Simulation summary

Au1 N1 Ti3 (space group Pm-3m) by PET-OMat-S (machine-learned potential) => energy of formation -1.07 eV/atom
Rh3 Sb1 (space group Pm-3m) by HISS => lowest optical phonon at the zone centre (negative if imaginary) 130.4 cm⁻¹
InSeH (space group P1) by r2SCAN+D3(BJ) => calculated smallest direct gap 1.894 eV
NaO3 (space group P21), at 20 GPa by HSE (remark: without LO-TO splitting) => top optical phonon 1183 cm-1
Cl6 Mg1 Rb1 Rh1 (space group P312) by r²SCAN => calculated smallest direct gap 2.301 eV
Rb2SeCl4I2 (space group I4/mmm) by GGA-PBEsol => static permittivity 12.4
Ag2 As2 Br1 H6 I1 (space group Pm) by r²SCAN => lowest optical phonon at the zone centre (negative if imaginary) 16.89 cm⁻¹, mean electronic relative permittivity 3.869, long-wavelength refractive index (mean over directions) 1.967
ordered MgS0.5Te0.5 (space group R-3m) by PET-OMAD-S (machine-learned potential) => volume 21.4 Å³/atom
Au2 Ge1 S3 Te1 Zn1 (space group Cm) by r²SCAN => energy of formation -0.25 eV/atom
CdAgGaSe2S (space group P1) by r²SCAN => calculated smallest direct gap 0.553 eV
Al3 Rh1 Sn2 Zr3 (space group P-62m) by GGA-PBEsol => volume 19.0 Å³/atom
Ag3 Ga3 S3 Se1 Te2 (space group P31m) by r2SCAN+D3(BJ) (remark: without LO-TO splitting) => top optical phonon 310 cm-1
Al1 Ga3 O8 Si1 (space group Cm) by GGA-PBEsol => mean electronic relative permittivity 3.606, long-wavelength refractive index (mean over directions) 1.899
epsilon-Cu3Sn (space group Pmmn), +1.5% shear deformation between [010] and [100] by GGA-PBEsol => lowest optical phonon at the zone centre (negative if imaginary) 91.19 cm⁻¹
As2 B2 Ga1 Sb1 (space group P3m1) by TASK => calculated smallest direct gap 0.724 eV
As1 Te2 (space group C2/m), +1.5% shear deformation between [001] and [010] by PET-OMat-S (machine-learned potential) => energy relative to the unstrained cell 0.089 meV/atom, shear stress 0.070 GPa
H5 In1 K2 (space group P4/mmm) by LDA (remark: without LO-TO splitting) => top optical phonon 1501 cm-1
MoRu3Cu2 (space group P4/mmm) by HSE => volume 13.3 Å³/atom
GaP (space group P42/mnm) by GFN1-xTB (tight binding) => highest zone-centre vibration of the computed cell 340.9 cm⁻¹
Al3 V2 (space group C2/m), +1% [001] uniaxial strain by revTPSS => density of states within about 0.2 eV of the Fermi level 0.387 states/eV per atom
ordered Cd0.5Zn0.5Rh (space group Fm-3m) by PET-OMAD-S (machine-learned potential) => bulk modulus 171 GPa
Bi1 P4 Sb3 Se4 (space group P1) by M06-SX => calculated smallest direct gap 1.760 eV
O2 Pb1 (space group I4/m), -4.5% strain along the [110] axis, no transverse cell relaxation by HSE (remark: without LO-TO splitting) => top optical phonon 695 cm-1; vs observed: unstrained O2 Pb1 (P42/mnm): highest zone-centre phonon 653 cm⁻¹ (Raman)
Dy1 Ir1 Si3 (space group I4mm) by r²SCAN => density of states within about 0.2 eV of the Fermi level 0.603 states/eV per atom, spin polarisation near the Fermi level -60.49 %, largest spin moment on one atom 4.753 μB; vs observed: ordered moment 8.7 μB (for Dy, average moment, incommensurate modulated structure, 161Dy Mossbauer)